Ba(SCN)2 in C2/c, electrons | r2SCAN + SOC | S (600 K, doping 1e+18 cm⁻³): -765 μV K⁻¹ | S (600 K, doping 1e+19 cm⁻³): -567 μV K⁻¹ | S (600 K, doping 1e+20 cm⁻³): -369 μV K⁻¹ | S (600 K, doping 1e+21 cm⁻³): -171 μV K⁻¹
pavonite (Bi₃AgS₅), hole carriers | r2SCAN + SOC (remark: The undoped crystal's own electrons and holes change the coefficient by 10 μV/K or more up to 10¹⁹ per cm³ at 600 K and up to 10²⁰ at 900 K, and the second set's often at heavier doping and lower temperature too. Those values, of which some even have their sign reversed, hang on the gap, and on giving electrons and holes the same relaxation time. r2SCAN usually makes a gap too narrow. HSE06 gives these bands a gap of 0.64 eV) | maximum power factor per unit relaxation time (PF/τ) for Seebeck magnitudes ≥ 100 μV/K at room temperature: 13 ×10¹⁰ W/(m K² s)
zirconium disilicide in Cmcm, XPS Si 2p signal, reference: silicon, in space group 227 | r2SCAN | core-level binding energy referenced to the Fermi level: 99.10 eV | core-level shift (CLS): 0.31 eV | initial-state BE shift: 0.70 eV | screening contribution to ΔE_B: -0.39 eV
Ca₃BO₃As in P6₃/mmc, calculated at 600 K | r2SCAN | force from third-order IFCs as % of that from second-order IFCs at classical thermal displacements: 20 | 4ph percentage of the scattering rate of heat-carrying modes: 18 | percentage of lattice thermal conductivity from wave-like tunnelling: 23
IrPS in P2₁3 | r2SCAN | average volume per atom: 15 Å^3/atom
C10H14CdN4O4 in P-1, holes | r2SCAN + SOC | S (600 K, doping 1e+18 cm⁻³): 739 μV K⁻¹ | S (600 K, doping 1e+19 cm⁻³): 540 μV K⁻¹ | S (600 K, doping 1e+20 cm⁻³): 341 μV K⁻¹ | S (600 K, doping 1e+21 cm⁻³): 132 μV K⁻¹
ZnErCsSe₃ in Cmcm | r2SCAN+rVV10 | mean on-site interatomic force constant (IFC) for Cs: 29 N/m | mean on-site interatomic force constant (IFC) for Er: 122 N/m | mean on-site interatomic force constant (IFC) for Zn: 97 N/m | mean on-site interatomic force constant (IFC) for Se: 104 N/m
CsCl-type lead monosulfide, hole carriers | HSE06 + SOC | S (900 K, doping 1e+18 cm⁻³): 84 μV K⁻¹ | S (900 K, doping 1e+19 cm⁻³): 85 μV K⁻¹ | S (900 K, doping 1e+20 cm⁻³): 87 μV K⁻¹ | S (900 K, doping 1e+21 cm⁻³): 93 μV K⁻¹
MnFeTi2O6 in P1 | PBEsol+U (remark: without LO-TO splitting) | top zone-centre optical mode: 675 1/cm
ordered ZnSe₀.₇₅S₀.₂₅ in R3m, XPS Zn 2p3/2 signal | HSE06 | core-level binding energy referenced to the VBM: 1018.27 eV
zinc titanium nitride in Pna2₁, calculated at 300 K | r2SCAN | frequency below which phonons contribute 50% of κ_L in 100 nm grains: 91 1/cm | frequency below which phonons contribute 90% of κ_L in 100 nm grains: 198 1/cm
CuSm₂RbS₄ in Cmcm | r2SCAN | total (electronic + ionic) dielectric constant: 14
Rh₅Mg₂GeB₂ in P4/mbm, electrons as charge carriers | r2SCAN + SOC (remark: The undoped crystal's own electrons and holes change the coefficient by 10 μV/K or more up to 10²¹ per cm³ at 300 K, up to 10²¹ at 600 K and up to 10²¹ at 900 K, and the second set's often at heavier doping and lower temperature too. Those values, of which some even have their sign reversed, hang on the overlap, and on giving electrons and holes the same relaxation time. r2SCAN can close a real gap) | S (600 K, doping 1e+18 cm⁻³): 26 μV K⁻¹ | S (600 K, doping 1e+19 cm⁻³): 26 μV K⁻¹ | S (600 K, doping 1e+20 cm⁻³): 25 μV K⁻¹ | S (600 K, doping 1e+21 cm⁻³): 13 μV K⁻¹
BeMgS₂ in Cm, electrons as charge carriers | HSE06 + SOC | S (900 K, doping 1e+18 cm⁻³): -638 μV K⁻¹ | S (900 K, doping 1e+19 cm⁻³): -440 μV K⁻¹ | S (900 K, doping 1e+20 cm⁻³): -246 μV K⁻¹ | S (900 K, doping 1e+21 cm⁻³): -85 μV K⁻¹
calcium chromate(VI) in I4₁/amd, hole carriers | r2SCAN + SOC | (PF/τ)_max (300 K): 14 ×10¹⁰ W/(m K² s) | (PF/τ)_max (600 K): 33 ×10¹⁰ W/(m K² s) | (PF/τ)_max (900 K): 40 ×10¹⁰ W/(m K² s)
Ti₆Ba₂O₁₁N₂ in Cm | r2SCAN | total (electronic + ionic) dielectric constant: 42
ordered Mg₀.₄Cd₀.₆Se in I4̄m2 | r2SCAN and r2SCAN+rVV10 (remark: signs depend on the cell's orientation) | lattice contribution to the linear electro-optic coefficient r51: 0.59 pm/V | lattice contribution to the linear electro-optic coefficient r13: 0.43 pm/V
SrGa₂O₇B₂ in R32, electrons as charge carriers | r2SCAN + SOC | (PF/τ)_max (300 K): 3.1 ×10¹⁰ W/(m K² s) | (PF/τ)_max (600 K): 8.6 ×10¹⁰ W/(m K² s) | (PF/τ)_max (900 K): 15 ×10¹⁰ W/(m K² s)
Sn₃Sc₅ in P6₃/mcm | r2SCAN | average linear CTE at 1000 K: 12.3 10⁻⁶/K | average linear CTE at 1300 K: 12.5 10⁻⁶/K
ZnSrOSe in P6₃mc | r2SCAN | E_form: -2.0 eV atom⁻¹
PrKO₂ in R3̄m | r2SCAN | average volume per atom: 18 Å^3/atom [experimental value: volume = 17.83 Å³/atom (diffraction)]
α-gadolinium(III) sulfide, calculated at 600 K | r2SCAN | lattice thermal conductivity: 1.3 W/(m K) | isotopically pure lattice thermal conductivity: 1.3 W/(m K) | κ_L at 100 nm grain size: 1.1 W/(m K) | phonon thermal diffusivity: 0.72 mm²/s | C_V/V: 1.83 MJ/(m³ K) | heat-capacity-weighted anharmonic phonon linewidth as a percentage of frequency: 4.7
MoW₂Te₆ in P3m1 | r2SCAN and r2SCAN+rVV10 (remark: signs depend on the cell's orientation) | electronic contribution to the Pockels coefficient r33: -0.32 pm/V | electronic contribution to the Pockels coefficient r22: -0.10 pm/V | electronic contribution to the Pockels coefficient r51: 0.04 pm/V | electronic contribution to the Pockels coefficient r13: 0.01 pm/V
AlZn₂AsO₆ in C2/c, calculated at 600 K | r2SCAN | lattice thermal conductivity: 5.3 W/(m K) | isotopically pure lattice thermal conductivity: 5.3 W/(m K) | κ_L at 100 nm grain size: 3.7 W/(m K) | phonon thermal diffusivity: 1.4 mm²/s | C_V/V: 3.71 MJ/(m³ K) | heat-capacity-weighted anharmonic phonon linewidth as a percentage of frequency: 3.4